Calculated properties

Q: What does r²SCAN give for rhombohedral Cr8Co3NiS16 [R3m]?
A: The G is 36.1 GPa, the elastic modulus is 95.7 GPa, the Poisson's ratio (μ) is 0.32, the crystallographic density D_x is 3.99 g/cm3, the bulk modulus under hydrostatic loading is 90.9 GPa and the universal anisotropy index (5G_V/G_R + K_V/K_R − 6) is 0.86.

Q: What does r²SCAN give for tetragonal Sn3Ni12V [P4/mmm]?
A: The second-order elastic constant C11 is 291 GPa, the second-order elastic constant C12 is 149 GPa, the second-order elastic constant C13 is 153 GPa, the second-order elastic constant C33 is 284 GPa, the second-order elastic constant C44 is 113 GPa and the second-order elastic constant C66 is 115 GPa.

Task: estimate the r²SCAN+rVV10 result for triclinic NbNa2RbBr8 [P-1].
Answer: theoretical min. direct gap 1.01 eV

Task: estimate the r²SCAN result for CsCl-type BeCo.
Answer: atomic volume 8.5 Å³/atom
When it is measured, the volume is 8.85 Å³/atom (diffraction).